According to PBEsol, Ag2SrSiSTe3 (Cm, monoclinic) (remark: without LO-TO splitting) has a maximum zone-center phonon frequency (no LO-TO splitting) of 494 cm^-1.

According to HSE06, α-PbO2-type germanium oxide (+3.6% shear deformation between [001] and [010]) (remark: without LO-TO splitting) has a maximum zone-center phonon frequency (no LO-TO splitting) of 838 cm^-1. Measurements on unstrained GeO2 (rutile-type, P42/mnm) find a highest zone-centre phonon of 873 cm⁻¹ (300 K, micro-Raman spectroscopy).

At the PBEsol level, BiMoN3 (Cmcm) (-2% biaxial strain in the (001) plane) (remark: without LO-TO splitting) shows a maximum zone-center phonon frequency (no LO-TO splitting) of 867 cm^-1.

At the PBEsol level, Sb3GaPAs3 (R3m, rhombohedral) (remark: without LO-TO splitting) shows a maximum zone-center phonon frequency (no LO-TO splitting) of 382 cm^-1.

According to optB88-vdW, AsNS2F6 (C2/m, monoclinic) (remark: without LO-TO splitting) has a maximum zone-center phonon frequency (no LO-TO splitting) of 1474 cm^-1.

At the PET-OMAD-S (machine-learned potential) level, LaAgInGa2 (Imm2) (remark: without LO-TO splitting) shows a maximum zone-center phonon frequency (no LO-TO splitting) of 224 cm^-1.

At the PET-OMAD-S (machine-learned potential) level, AlB2-type hafnium diboride (remark: without LO-TO splitting) shows a maximum zone-center phonon frequency (no LO-TO splitting) of 762 cm^-1.

At the r²SCAN level, CsHSe (R3m, rhombohedral) (remark: without LO-TO splitting) shows a maximum zone-center phonon frequency (no LO-TO splitting) of 2385 cm^-1.